Calculated properties

- Al₂SbAs in P4̄m2, tetragonal, m/n superlattice, m = 3, n = 3: DFT-HSE06 calculated bandgap 1.54 eV
- Bi₂O₂S in Pnnm, orthorhombic, ε_[001] = +0.5%, uniaxial: DFT-PBEsol V/N 17.4 Å^3/atom
- lutetium copper silicide LuCuSi in P6₃mc, hexagonal: DFT-HSE06 V/N 17.5 Å^3/atom [measured: LuCuSi (P63/mmc): volume = 17.33 Å³/atom (diffraction)]
- B2 SrCd: PET-OMAD-S (machine-learned potential) polycrystalline shear modulus in the Voigt-Reuss-Hill approximation 17.26 GPa, Hill-averaged Young's modulus 43.01 GPa, C11 43.77 GPa, C12 20.42 GPa, C44 22.43 GPa, Poisson's ratio νH in the Hill approximation 0.246